Calculated properties

Compound; Symmetry; Case; lab value; Method; Result
GaAlO3; R3c; (0001) in-plane biaxial strain of -0.5%; -; DFT-LDA; "a 4.826 angstrom; unit-cell parameter c 13.13 angstrom; density ρ 5.441 g/cm³; average distance from each atom to its closest neighbor 1.865 angstrom; minimum first-shell coordination distance d_min of O 1.858 angstrom; first-shell O bond distance (max.) 2.067 angstrom"
Ga5P2As2Sb; R3m; -2.4% biaxial strain in the (10-10) plane; -; GGA-PBE; "a 4.085 angstrom; unit-cell parameter c 48.66 angstrom; density ρ 4.932 g/cm³; average distance from each atom to its closest neighbor 2.413 angstrom; minimum first-shell coordination distance d_min of Sb 2.559 angstrom; first-shell Sb bond distance (max.) 2.634 angstrom"
WTi3Si2Ge2; Pm; -; -; GGA-PBEsol; "a 4.904 angstrom; b 2.996 angstrom; unit-cell parameter c 8.188 angstrom; density ρ 7.301 g/cm³; average distance from each atom to its closest neighbor 2.618 angstrom; conventional unit-cell parameter β 90.00 degrees"
Cd3SeTe2; I-4m2; at p = 3 GPa; -; GGA-PBEsol; "a 4.426 angstrom; unit-cell parameter c 18.57 angstrom; density ρ 6.129 g/cm³; average distance from each atom to its closest neighbor 2.681 angstrom; minimum first-shell coordination distance d_min of Te 2.744 angstrom; first-shell Te bond distance (max.) 2.745 angstrom"
ScAlN2; I41/amd; +1.6% biaxial strain in the (001) plane; -; GGA-PBEsol; "a 4.419 angstrom; unit-cell parameter c 8.284 angstrom; density ρ 4.104 g/cm³; average distance from each atom to its closest neighbor 2.023 angstrom; minimum first-shell coordination distance d_min of N 1.976 angstrom; first-shell N bond distance (max.) 2.212 angstrom"
Cs3Rb2Cl5; P4/mmm; -; -; GGA-PBE; "a 4.123 angstrom; unit-cell parameter c 20.65 angstrom; density ρ 3.533 g/cm³; average distance from each atom to its closest neighbor 3.554 angstrom"
AuCuV2Se4; P-6m2; at p = 15 GPa; -; GGA-PBE; "a 3.116 angstrom; unit-cell parameter c 15.73 angstrom; density ρ 8.515 g/cm³; average distance from each atom to its closest neighbor 2.343 angstrom"
hexagonal MnSb; -; FM ordering; "MnSb (NiAs type, P63/mmc): a = 4.12, c = 5.78 Å (composition may deviate from nominal); MnSb (hexagonal, P63/mmc): density 6.9 g/cm³ (298 K)"; GGA-PBE; "a 4.085 angstrom; unit-cell parameter c 5.581 angstrom; density ρ 7.274 g/cm³; average distance from each atom to its closest neighbor 2.741 angstrom"
InTiCN; P4/mmm; -; -; GGA-PBE; "a 3.162 angstrom; unit-cell parameter c 4.767 angstrom; density ρ 6.574 g/cm³; average distance from each atom to its closest neighbor 2.236 angstrom"
NaBaTiBiO6; F-43m; at p = 6 GPa; -; r²SCAN; "a 8.000 angstrom; density ρ 6.658 g/cm³; average distance from each atom to its closest neighbor 2.129 angstrom; minimum first-shell coordination distance d_min of Na 2.829 angstrom; first-shell Na bond distance (max.) 2.829 angstrom; change in cell volume -3.513 %"
GeSb2Se4; I-4m2; at 1 GPa; -; GGA-PBEsol; "a 5.620 angstrom; unit-cell parameter c 11.07 angstrom; density ρ 6.006 g/cm³; average distance from each atom to its closest neighbor 2.773 angstrom; minimum first-shell coordination distance d_min of Ge 2.723 angstrom; first-shell Ge bond distance (max.) 2.811 angstrom"
TiSi; Cmmm; -; TiSi (Pnma): density 4.32 g/cm³ (X-ray); DFT-LDA; "a 3.586 angstrom; b 4.087 angstrom; unit-cell parameter c 3.766 angstrom; density ρ 4.569 g/cm³; average distance from each atom to its closest neighbor 2.600 angstrom"
HfSeTe; -; freestanding sheet; -; GGA-PBEsol; "a 3.794 angstrom; average distance from each atom to its closest neighbor 2.723 angstrom; vertical distance between the top and bottom atoms 3.347 angstrom"
L21 Ni2CuSn; -; ε_[111] = +1.2%, uniaxial; unstrained Ni2CuSn (Fm-3m): a = 5.932 Å (diffraction); GGA-PBE; "a 6.005 angstrom; density ρ 9.194 g/cm³; average distance from each atom to its closest neighbor 2.590 angstrom; minimum first-shell coordination distance d_min of Cu 2.588 angstrom; first-shell Cu bond distance (max.) 2.636 angstrom; average transverse strain -0.312 %"
ordered Ge0.875Si0.125; Cm; -; -; GGA-PBEsol; "a 13.23 angstrom; b 3.988 angstrom; unit-cell parameter c 6.907 angstrom; density ρ 4.966 g/cm³; average distance from each atom to its closest neighbor 2.428 angstrom; conventional unit-cell parameter β 100.0 degrees"
chalcopyrite-type CuPN2; -; -; a = 4.503, c = 7.616 Å (powder X-ray diffraction); DFT-LDA; "a 4.372 angstrom; unit-cell parameter c 7.745 angstrom; density ρ 5.497 g/cm³; average distance from each atom to its closest neighbor 1.745 angstrom"
TaMoSe4; P-6m2; -; -; PBE+D3(BJ); "a 3.363 angstrom; unit-cell parameter c 12.45 angstrom; density ρ 8.072 g/cm³; average distance from each atom to its closest neighbor 2.561 angstrom"
ordered In0.5Ga0.5N; P-4m2; (001) in-plane biaxial strain of +1%; -; GGA-PBEsol; "a 3.370 angstrom; unit-cell parameter c 4.725 angstrom; density ρ 6.577 g/cm³; average distance from each atom to its closest neighbor 2.020 angstrom; minimum first-shell coordination distance d_min of N 1.980 angstrom; first-shell N bond distance (max.) 2.143 angstrom"
CsBi; P2_1/c; -; -; GGA-PBE; "a 15.80 angstrom; b 7.865 angstrom; unit-cell parameter c 14.77 angstrom; density ρ 5.371 g/cm³; average distance from each atom to its closest neighbor 3.491 angstrom; conventional unit-cell parameter β 112.9 degrees"
CoPt3Ni2; C2/m; (001) in-plane biaxial strain of -0.75%; -; GGA-PBEsol; "a 8.487 angstrom; b 2.654 angstrom; unit-cell parameter c 7.526 angstrom; density ρ 16.32 g/cm³; average distance from each atom to its closest neighbor 2.583 angstrom; minimum first-shell coordination distance d_min of Pt 2.575 angstrom"
In3Al3N4As2; P3m1; (0001) in-plane biaxial strain of +0.75%; -; r²SCAN; "a 3.648 angstrom; unit-cell parameter c 17.65 angstrom; density ρ 5.153 g/cm³; average distance from each atom to its closest neighbor 2.116 angstrom; minimum first-shell coordination distance d_min of As 2.343 angstrom; first-shell As bond distance (max.) 2.643 angstrom"
WMo3Se3Te5; Pm; (001) in-plane biaxial strain of +3%; -; r2SCAN+D3(BJ); "a 6.272 angstrom; b 3.518 angstrom; unit-cell parameter c 13.30 angstrom; density ρ 7.623 g/cm³; average distance from each atom to its closest neighbor 2.670 angstrom; minimum first-shell coordination distance d_min of Mo 2.625 angstrom"
ordered Zr0.25Ti0.75O2; P2; -; -; GGA-PBEsol; "a 4.660 angstrom; b 5.539 angstrom; unit-cell parameter c 4.959 angstrom; density ρ 4.708 g/cm³; average distance from each atom to its closest neighbor 1.888 angstrom; conventional unit-cell parameter β 91.27 degrees"
ordered Ta0.5Nb0.5C; R-3m; (0001) in-plane biaxial strain of -1.5%; -; GGA-PBE; "a 3.120 angstrom; unit-cell parameter c 15.70 angstrom; density ρ 11.21 g/cm³; average distance from each atom to its closest neighbor 2.221 angstrom; minimum first-shell coordination distance d_min of Ta 2.215 angstrom; first-shell Ta bond distance (max.) 2.215 angstrom"